Q: What does GGA-PBEsol give for orthorhombic La2MgGe3Si3 [Amm2]?
A: The ρ_calc is 5.244 g/cc, the mean nearest-neighbor separation is 2.587 Å, the lattice parameter along the a axis is 4.217 Å, the cell parameter along the b axis is 4.057 Å, the length of lattice vector c is 22.37 Å and the average distance from the Mg site to its 5 nearest neighbors is 2.577 Å.

Task: estimate the GGA-PBEsol result for 2H-CuAlO2 [P63/mmc] (under biaxial strain of +2% in the (0001) plane).
Answer: computed direct band gap 2.522 eV

Experimentally, WP (Pnma) has a volume of 14.39 Å³/atom (diffraction).
Task: estimate the PET-OMat-S (machine-learned potential) result for hexagonal WP [P63/mmc].
Answer: V/N 14.6 A^3/atom

Task: estimate the GGA-PBE result for trigonal CdZnSe2 [P3m1] (remark: doubtful).
Answer: mean high-frequency relative permittivity 7.933

Q: What does CHGNet 0.3.0 (machine-learned potential) give for a two-dimensional crystal of HfZrSe2Te2 (biaxially strained in plane by +1.5%)?
A: The total energy per atom referenced to zero strain is 1.406 meV atom⁻¹ and the mean normal membrane stress (tension positive) is 0.347 N/m.

Q: What does GGA-PBE give for orthorhombic KScHf2O6 [Amm2]?
A: The computed direct band gap is 3.608 eV.

Task: estimate the GGA-PBE result for tetragonal CdZnTe2 [P-4m2].
Answer: computed energy band gap 0.72 eV

Task: estimate the GGA-PBE result for ZrCrCu6 [Pmm2] (remark: doubtful).
Answer: E_f 0.06 eV per atom

Q: What does GGA-PBEsol give for tetragonal SrMnCoAs2 [I-4m2] (under biaxial strain of -0.8% in the (001) plane) (remark: doubtful)?
A: The V/N is 17.9 A^3/atom.

Q: What does r²SCAN give for 2H-SiC [P63mc]?
A: The total energy with respect to the P3m1 structure is 3.86 meV atom⁻¹.

Task: estimate the DFT-LDA result for SiSn [Cm] (+1.5% uniaxial strain along [010], other dimensions held).
Answer: computed energy band gap 0.00 eV

Task: estimate the GGA-PBEsol result for LaMn2Li3 [P6/mmm] (-2.4% uniaxial strain along [1-100]).
Answer: total magnetic moment per atom 0.00 Bohr magnetons per atom

Q: What does MACE-MPA-0 (machine-learned potential) give for cubic NaLaTi2O6 [Fm-3m]?
A: The GH is 102.5 GPa, the aggregate Young's modulus Y (VRH) is 260.7 GPa, the C11 is 340.5 GPa, the C12 is 114.2 GPa, the C44 is 96.03 GPa and the Poisson's ratio (Voigt–Reuss–Hill average) is 0.271.

Q: What does GGA-PBE give for natrite (Na2CO3) (under biaxial strain of +3.6% in the (100) plane) (remark: doubtful)?
A: The directional harmonic mean hole mass ⟨1/mh*⟩⁻¹ is 3.210 m0.

Task: estimate the PBE+D3(BJ) result for monoclinic TiSnNbSe6 [Cm].
Answer: average distance from the Nb site to its 6 nearest neighbors 2.598 Å

Q: What does WC give for A-La2O3 (under biaxial strain of +0.75% in the (10-10) plane) (remark: doubtful)?
A: The CBM effective mass is 1.39 m0.